A tellurium antisite on the antimony site in tetradymite-type Sb₂Te₂Se was studied in DFT-HSE06 (remark: further charges may be stable), where its (+1/-1) transition level above the valence band equals 0.25 eV and its (+1/-1) transition level below the conduction band equals 0.10 eV. Within GW (G0W0 from r²SCAN), Nb₈Cu₂O₂₁ (C2/m) is found to have a computed bandgap of 1.61 eV. In experiments on it, the band gap is 1.65 eV (powder, UV-vis diffuse reflectance). CuFr₂F₈ (I4/mmm) was studied in DFT-r2SCAN, where its magnetic moment equals 0.00 μB per atom. GaIrRhHf (I4̄m2) was studied in DFT-r2SCAN, where its principal component of the electric field gradient at the hafnium site equals -4.08 ×10²¹ V/m², its absolute value of the nuclear quadrupole coupling constant of hafnium equals 333 MHz and its Hf NQR frequency ν_NQR (highest line) equals 71.3 MHz. Within DFT-r2SCAN, IrHfCaO₆ (P3̄1c) is found to have a principal component of the electric field gradient at the hafnium site of 13.9 ×10²¹ V/m². Within DFT-r2SCAN, Al₉Pt₄Sc₁₁ (Cmmm) is found to have a principal component of the electric field gradient at the platinum site of 35.1 ×10²¹ V/m² and an EFG asymmetry parameter η at the Pt site of 0.63. Within HSE06 + spin-orbit coupling, holes in zinc molybdenum oxide (ZnMoO₄) (C2/c) is found to have a Seebeck coefficient S at T = 600 K and doping concentration 1e+18 cm⁻³ of 775 μV/K, a Seebeck coefficient S at T = 600 K and doping concentration 1e+19 cm⁻³ of 577 μV/K, a Seebeck coefficient S at T = 600 K and doping concentration 1e+20 cm⁻³ of 381 μV/K and a Seebeck coefficient S at T = 600 K and doping concentration 1e+21 cm⁻³ of 200 μV/K. Fe₇Zr₂ (C2/m) was studied in DFT-r2SCAN, where its Young's modulus equals 165 GPa. AuPd₆Fe₃ (P2₁/m) was studied in DFT-r2SCAN, where its principal component of the electric field gradient at the gold site equals 5.21 ×10²¹ V/m², its EFG asymmetry parameter η at the Au site equals 0.03, its absolute value of the nuclear quadrupole coupling constant of gold equals 69.0 MHz and its Au NQR frequency ν_NQR (highest line) equals 34.5 MHz. Within DFT-r2SCAN, Ir₃Zr (P6₃/mmc) is found to have an absolute value of the nuclear quadrupole coupling constant of iridium of 149 MHz and an Ir NQR frequency ν_NQR (highest line) of 74.8 MHz. BiGdO₄ (C2/c) was studied in r²SCAN + spin-orbit coupling, where its magneto-crystalline anisotropy energy density K_MCA equals 0.047 MJ/m³ and its MCA energy equals 0.024 meV per magnetic atom. Within r²SCAN + spin-orbit coupling, GaMnAg₂S₄ (I4̄) is found to have a magneto-crystalline anisotropy energy density K_MCA of -0.092 MJ/m³ and a MCA energy of -0.10 meV per magnetic atom. Within DFT-r2SCAN, PtRh₅Mg₂B₂ (P4/mbm) is found to have a principal component of the electric field gradient at the platinum site of 12.5 ×10²¹ V/m² and an EFG asymmetry parameter η at the Pt site of 0.00. Electrons in Cs₂H₆TeO₆Cl₂ (P2₁/c) was studied in HSE06 + spin-orbit coupling, where its Seebeck coefficient S at T = 600 K and doping concentration 1e+21 cm⁻³ equals -35 μV/K. Interstitial Mg in Mg4ZnO5 (C2/m) (in the growth that favours it most) was studied in r²SCAN with HSE06 band edges (remark: further charges may be stable), where its charge-state +2 formation energy (EF at the VB maximum) equals -0.04 eV, its charge-state +1 formation energy (EF at the VB maximum) equals 3.77 eV and its charge-state 0 formation energy (EF at the VB maximum) equals 8.15 eV. Within r²SCAN with HSE06 band edges, the MoSi₂/AlGaSb₂(001) contact (remark: this method failed a lab check: a barrier's change between two contacts on one III–V crystal; this method failed a lab check: a barrier's change between two nitrides or other such compounds on Si or Ge) is found to have a barrier height ΦBp of 0.25 eV. Within r²SCAN + spin-orbit coupling, holes in CuZrSiAs (P4/nmm) (remark: The undoped crystal's own electrons and holes change the coefficient by 10 μV/K or more up to 10²¹ per cm³ at 300 K, up to 10²¹ at 600 K and up to 10²¹ at 900 K, and the second set's often at heavier doping and lower temperature too. Those values, of which some even have their sign reversed, hang on the overlap, and on giving electrons and holes the same relaxation time. r2SCAN can close a real gap. HSE06 gives these bands no gap) is found to have a Seebeck coefficient S at T = 600 K and doping concentration 1e+19 cm⁻³ of -13 μV/K. Within r²SCAN+rVV10, the NiAl(110)/graphite-type C(0001) interface (remark: this method failed its lab check) is found to have a work of separation of 0.37 J m⁻² and a work of adhesion (limited to the metal's work of cohesion) of 0.37 J m⁻². A manganese-on-silver substitution in silver tetrachloroaurate (AgAuCl₄) (C2/c) (in equilibrium with the phases into which the crystal would decompose) was studied in r²SCAN+rVV10 with HSE06 band edges, where its formation energy with the Fermi level at midgap equals 0.54 eV. Within DFT-r2SCAN, the 197Au Mössbauer spectrum of Zr6CoAu2 (P-62m) is found to have an Au Mössbauer ΔEQ of 3.29 mm/s, a principal component of the electric field gradient at the gold site of 31.0 ×10²¹ V/m² and an EFG asymmetry parameter η at the Au site of 0.00. AuBiSe (P3m1) was studied in r²SCAN+rVV10, where its absolute value of the nuclear quadrupole coupling constant of gold equals 29.2 MHz and its Au NQR frequency ν_NQR (highest line) equals 14.6 MHz. Within r²SCAN + spin-orbit coupling, V2RuIr (P21/m) is found to have a magneto-crystalline anisotropy energy density K_MCA of 0.36 MJ/m³ and a MCA energy of 0.12 meV per magnetic atom. Within r²SCAN+U, K2CuNiF6 (P4/mbm) is found to have an energy above the convex hull of 2 meV per atom and a crystallographic density Dx of 4.00 g/cc. non-crystalline Sb₀.₃₃Te₀.₃Ge₀.₂₆As₀.₁₁ was studied in r²SCAN with HSE06's shift (remark: a learned potential made the glass; this method failed a lab check: Tauc gap, between like materials), where its computed optical band gap Eg from the Tauc plot equals 0.321 eV.